Calculated properties

MnCo2Ge (Fm-3m) (+2% biaxial strain in the (111) plane) was studied in rVV10, where its magnetic moment equals 1.25 μ_B/atom. Experiment gives unstrained MnCo2Ge (Fm-3m) a saturation moment per atom of 1.232 μB. MnRuSi2 (P21) was studied in r²SCAN, where its magnetic moment equals 0.75 μ_B/atom. Cr2GaN (No. 166) was studied in PBEsol, where its magnetic moment equals 0.17 μ_B/atom. Mn2PbAl (No. 123) was studied in r²SCAN (remark: doubtful: the cells may differ in a second way, such as a distortion that only some of them made, so their differences needn't come from the stated change), where its magnetic moment equals 1.92 μ_B/atom. Within SOGGA11, Mo3VS8 (P-6m2) (at 4.5 GPa) (remark: doubtful: the run may have ended in a false, metastable or unconverged electronic or spin state) is found to have a magnetic moment of 0.00 μ_B/atom. Within OFR2, Cr2PdTe6 (No. 162) (-0.5% [11-20] uniaxial strain) is found to have a magnetic moment of 0.58 μ_B/atom. Within PBEsol, Fe2CoMn3 (No. 10) (at 4 gigapascals) is found to have a magnetic moment of 0.00 μ_B/atom. MgRhCo2C (No. 123) ((001) in-plane biaxial strain of +0.75%) was studied in r²SCAN, where its magnetic moment equals 0.44 μ_B/atom. Within PBEsol, CrFe2Si3 (Cmmm) is found to have a magnetic moment of 0.70 μ_B/atom. Within PBEsol, Co2Ni2Cu3 (No. 44) (-1.5% [001] uniaxial strain) is found to have a magnetic moment of 0.60 μ_B/atom. MnFeCoNi5 (Amm2) was studied in r²SCAN, where its magnetic moment equals 1.46 μ_B/atom. Within vdW-DF-cx, In2Fe2STe3 (No. 156) is found to have a magnetic moment of 0.61 μ_B/atom.